Computed values

When a neutral Hf_i center in HfZrCN [R3m, #160] (28-atom supercell) is calculated with PBE, the density of states within about 0.4 eV of the Fermi level is 0.276 states/eV per atom.
We ran PBEsol on a neutral V_Mo center in a sheet of MoReS4 (36-atom cell, chemical potentials of the pure elements) and found that its defect formation energy is 2.10 eV.
We ran LDA on TaPbS2 [P63/mmc, #194] and found that its volume is 20.8 Å³ per atom.
We ran PBE+D3(BJ) on a neutral S_Mo center (next to 6 Se) in ordered W0.5Mo0.5S0.75Se1.25 [P3m1, #156] (36-atom supercell) and found that its mean outward shift of the defect site's first shell of neighbours is 0.138 Å and its largest shift of a host atom is 0.242 Å.
We ran PBE on a neutral V_C center (next to 2 B and 2 C) in BC2N [Pmm2, #25] (32-atom supercell) and found that its mean outward shift of the defect site's first shell of neighbours is 0.029 Å and its largest shift of a host atom is 0.116 Å.
When KBiF6 [P42/mcm] is calculated with LDA (remark: doubtful: it relaxed to a cell whose proportions differ from the given one's by over 8%), the computed band gap is 2.28 eV.
We ran r2SCAN on the (11-20) surface of LiScTe2 [R3m, #160] (9.2 Å thick layer) and found that its ionization potential is 4.97 eV.
We ran r²SCAN+D3(BJ)-ATM on a Sb_Cd center (site 3 of 3) in ordered Cd0.5Zn0.5Te [P3m1, #156] (1 out of 12) (remark: doubtful: it includes the strain energy of another functional's geometry) and found that its substitution energy is 2.82 eV.
We ran HSE06@PBE on Ge [Cmcm] (remark: doubtful: the step to a band edge, which was taken from another method's bands, may not hold here) and found that its computed smallest direct gap is 0.736 eV.
When a neutral Se vacancy (site 3 of 4) in TiSnSe4 [P3m1] (24-atom cell, from the pure elements) is calculated with rVV10 (remark: doubtful), the defect formation energy is 0.99 eV.
We ran r2SCAN on Br substituting for Se in Cd2SSe [R-3m] (25% Br) (remark: doubtful) and found that its density of states within about 0.4 eV of the Fermi level is 0.093 states/eV per atom.
We ran PET-OMat-S (machine-learned potential) on AlNbTe4 [P2/m] (remark: doubtful: it includes the strain energy of another functional's geometry) and found that its energy of formation is -0.29 eV per atom.
When Ag2BiO3 [Pc, #7] is calculated with PBEsol, the lattice constant a is 6.041 Å, the lattice constant b is 6.246 Å and the lattice constant c is 11.29 Å. Experimentally, it has a = 5.955, b = 6.31 Å (diffraction, on the paper's own axes).
We ran LDA on a (001) film of IrGe (about 9 Å thick, with lead in place of the outermost germanium) and found that its work function is 4.53 eV.
We ran PBEsol on a Sb_Si center (site 1 of 4) in TaSi4C5 [P3m1, #156] (1 out of 16) (remark: doubtful: the average over energy may be far from the value at the Fermi level itself, and can even change the other way) and found that its density of states within about 0.4 eV of the Fermi level is 0.216 states/eV per atom.
We ran PBE on a sheet of InGa2Te3 (remark: doubtful: it includes the strain energy of another functional's geometry) and found that its energy of formation is -0.34 eV per atom.
When Ga2AlAsSb2 [P3m1, #156] is calculated with r2SCAN, the energy of formation is -0.29 eV per atom.
When ordered In0.75Al0.25N [Pm, #6] is calculated with PBE, the density is 6.081 g/cm³, the mean distance to the nearest neighbour is 2.041 Å, the lattice constant a is 5.616 Å, the lattice constant b is 3.450 Å, the lattice constant c is 6.025 Å and the β of the conventional cell is 90.23 °.
When Li8Ge2SO7 [Pm, #6] is calculated with SevenNet-0+D3(BJ) (machine-learned potential), the energy of formation is -1.94 eV per atom.
We ran rev-vdW-DF2 on a sheet of α-PbO [P4/nmm, #129] (2-layer slab) and found that its ionization potential is 4.52 eV.
When the (001) surface of orthorhombic Bi2Se3 [Pnma, #62] (22.9 Å thick layer) is calculated with vdW-DF2, the electron affinity is 4.55 eV.
When Cd4ZnHgSSe5 [P1, #1] is calculated with r2SCAN, the mean distance from Zn to its 4 nearest neighbours is 2.474 Å.
When ordered In0.4Ga0.4Al0.2P [Imm2, #44] is calculated with TPSS, the mean electron mass is 0.17 electron masses.
We ran PBEsol on the (010) surface of RbKCu2O4 [Amm2] (7.0 Å film) and found that its electron affinity is 3.62 eV.